With PBEsol, we obtain for a nanosheet of HfSeTe (in-plane strain: +2.4%, biaxial) a density of states within about 0.2 eV of the Fermi energy of 0.145 states/eV per atom, a ΔE vs. the undeformed cell of 8.689 meV atom⁻¹ and a mean in-plane 2D stress (positive = tensile) of 1.471 N/m.
Calculations on Fe7Co (No. 229) (+1.2% biaxial strain parallel to (001)) with PBEsol yield a magnetic moment of 2.25 μB/atom.
Experimentally, Sb2Se3 (Pnma) has a = 11.781, b = 3.977, c = 11.631 Å (powder X-ray diffraction, on the paper's own axes). Experimentally, unstrained Sb2Se3 (orthorhombic, Pnma) has a density of 5.81 g/cm³ (298 K). With PBE+D3(BJ), we obtain for antimony triselenide (Sb2Se3) (No. 62) (ε_[001] = -3%, uniaxial) a cell parameter a of 11.81 Å, a b-axis lattice constant of 4.024 Å, a c lattice constant of 10.97 Å, a D_calc of 6.118 g/cc, an average nearest-neighbor distance ⟨dNN⟩ of 2.701 Å and a shortest bond length from Se to its first coordination sphere of 2.652 Å.
Measurements on unstrained Cu2ZnSnS4 (kesterite, I-4) find a = 5.43, c = 10.845 Å (300 K). Measurements on unstrained Cu2ZnSnS4 (tetragonal, I-4) find a density of 4.6 g/cm³. With PBE, we obtain for kesterite-type CZTS (ε_[001] = +0.8%, uniaxial) a cell parameter a of 5.453 Å, a c lattice constant of 11.02 Å, a D_calc of 4.451 g/cc, an average nearest-neighbor distance ⟨dNN⟩ of 2.346 Å, a shortest bond length from Zn to its first coordination sphere of 2.370 Å and a longest Zn bond length in the first coordination shell of 2.370 Å.
Calculations on rhombohedral bismuth (No. 166) (ε_[1-100] = -3%, uniaxial) with PBEsol (remark: doubtful) yield a density of states within about 0.2 eV of the Fermi energy of 0.106 states/eV per atom.
With PBEsol, we obtain for lanthanum tantalate (LaTaO4) (No. 115) (in the YTaO4 lattice) a direction-averaged hole mass mh (harmonic mean) of 1.110 m0.
Calculations on VWN2 (No. 194) with PET-OMat-S (machine-learned potential) yield a shear modulus (VRH average) of 252.0 GPa, a Young's modulus E in the Hill approximation of 613.7 GPa, a single-crystal elastic constant C11 of 650.9 GPa, a single-crystal elastic constant C12 of 211.9 GPa, a single-crystal elastic constant C13 of 183.1 GPa and a single-crystal elastic constant C33 of 812.0 GPa.
With MACE-MPA-0 (machine-learned potential), we obtain for In2GaSb2As (Imm2) an enthalpy of formation of -0.15 eV atom⁻¹.
With MACE-MPA-0 (machine-learned potential), we obtain for molybdenum phosphide (MoP) (No. 194) an enthalpy of formation of -0.09 eV atom⁻¹.
With PBEsol, we obtain for SrCaTi2O6 (No. 99) (+3.6% biaxial strain parallel to (001)) a ΔE vs. the undeformed cell of 29.57 meV atom⁻¹ and an average in-plane stress (tensile positive) of 11.13 GPa.
With PBEsol, we obtain for NbSiC2 (No. 186) a density of states within about 0.2 eV of the Fermi energy of 0.436 states/eV per atom.
Calculations on a nanosheet of Sb2TaNbS8 (in-plane strain: +1%, biaxial) with PBE (remark: without LO-TO splitting) yield a highest-frequency Γ mode without LO–TO splitting of 335 cm⁻¹.
Calculations on Cd2PF (No. 166) (external pressure of 2.5 GPa) with PBEsol yield an atomic volume of 15.7 Å³ per atom.
With HSE06, we obtain for a sheet of Al2TeSe a calculated min. direct gap of 2.702 eV.
Calculations on LaAg3Si2 (No. 191) with PBE yield a D_calc of 7.171 g/cc, an average nearest-neighbor distance ⟨dNN⟩ of 2.769 Å, a cell parameter a of 5.809 Å, a c lattice constant of 4.109 Å and a mean bond length between the Ag site and its 4 nearest neighbours of 2.652 Å.
With PET-OMat-S (machine-learned potential), we obtain for Mo3Cr3Ga2 (No. 155) a wavenumber of the lowest-lying optical phonon at the Brillouin zone centre (negative if imaginary) of 130.0 cm⁻¹.
With PBEsol, we obtain for HgCd3S2Se2 (No. 156) a calculated E_gap of 0.18 eV.
Calculations on B2 LiHg (ε_[110] = -0.75%, uniaxial) with PBEsol (remark: without LO-TO splitting) yield a highest-frequency Γ mode without LO–TO splitting of 283 cm⁻¹.
Calculations on Pb2SnGe (No. 115) with MACE-MPA-0 (machine-learned potential) yield a K0 of 29 GPa.
Calculations on SnGe3 (No. 122) with PBE yield a density of states within about 0.4 eV of the Fermi energy of 0.060 states/eV per atom and a configurational energy (P-4m2 ordering taken as zero) of -15.54 meV atom⁻¹.
With PBEsol, we obtain for InBAs2 (No. 160) an atomic volume of 20.4 Å³ per atom.
Calculations on InGaSe2 (No. 187) with PBE+D3 yield an enthalpy of formation of -0.56 eV atom⁻¹.
With PET-OMAD-S (machine-learned potential), we obtain for CoNiAl2 (No. 123) an atomic volume of 11.5 Å³ per atom.
In experiments on MoSSe (P3m1), the band gap is 1.96 eV (film, 1 layer, 13 K, scanning tunnelling spectroscopy). With GW (G0W0@PBE), we obtain for bulk Janus 3R-MoSSe (-3% (0001) biaxial strain, out-of-plane dimension fixed) a calculated E_gap of 1.00 eV.